Crystal	Symmetry	Case	Method	Remark	Result	observed
Ca<sub>2</sub>SbCl	P3m1	-	DFT-PBEsol	-	softest optical mode frequency at q = 0 (negative if unstable) 75.22 1/cm	-
Hf<sub>3</sub>Ti<sub>2</sub>NbN<sub>6</sub>	Amm2	-	DFT-PBEsol	-	distance from Ti to its farthest first-shell neighbor 2.249 Å	-
W<sub>3</sub>MoO<sub>12</sub>	P4	-	DFT-r2SCAN	-	electron effective mass 0.28 m_e	-
ZnSO<sub>4</sub>	F-43m	at 1.5 GPa	GLLB-SC	-	theoretical band gap 8.28 eV	-
tetragonal rutile VO<sub>2</sub>	-	-	BLYP	-	cell volume per atom 10.3 Å³/atom	volume = 9.77 Å³/atom (diffraction)
Al<sub>2</sub>PAs	P3m1	-	PET-MAD-S 1.6 (machine-learned potential)	-	cell volume per atom 21.7 Å³/atom	-
trigonal K<sub>2</sub>GeF<sub>6</sub>	-	+0.75% uniaxial strain along [0001]	DFT (LDA)	-	theoretical direct band gap 6.191 eV	-
Co<sub>2</sub>NCl	P-4m2	-	DFT-PBEsol	-	cell volume per atom 12.2 Å³/atom	-
ZnGa<sub>2</sub>S<sub>4</sub>	Ama2	-	DFT-PBEsol	doubtful	nearest-neighbor distance averaged over all atoms 2.286 Å	-
MgAg6	I4/mmm	+1% uniaxial strain along [100], other dimensions held	DFT-PBEsol	-	theoretical band gap 0.00 eV	-
Mg<sub>3</sub>Zn<sub>3</sub>S<sub>5</sub>Se	P3m1	-1.5% uniaxial strain along [11-20]	PET-MAD-S 1.6 (machine-learned potential)	-	cell volume per atom 21.5 Å³/atom	-
C15 ScIr<sub>2</sub>	Fd-3m	-	DFT-PBE	-	cell volume per atom 16.9 Å³/atom	volume = 16.53 Å³/atom (diffraction)